{"formula": "Ta₂PdS₆", "sg": "C2/m", "xc": "r2SCAN+D3(BJ)", "average volume per atom [Å³/atom]": 19.4, "measured": "volume 19.25 Å³/atom (diffraction)"}
{"formula": "Zn₅Ir₆Al", "sg": "Immm", "case": "uniaxial strain ∥ [100]: +1%", "xc": "r2SCAN+D3(BJ)-ATM", "average volume per atom [Å³/atom]": 13.5}